Computed values

C49-TiSi2, +1.5% (010) biaxial strain by PBE → lattice parameter along the a axis 3.600 Å, unit-cell parameter b 13.43 Å, unit cell dimension c 3.632 Å, density 3.935 g/cm3, average nearest-neighbor distance 2.532 Å, distance from silicon to the closest atom in its first coordination shell 2.419 Å [observed: TiSi2 (Cmcm): a = 3.55, b = 13.49, c = 3.55 Å (film, X-ray diffraction, on the paper's own axes); unstrained TiSi2 (C49, Cmcm): density = 3.85 g/cm³ (X-ray)]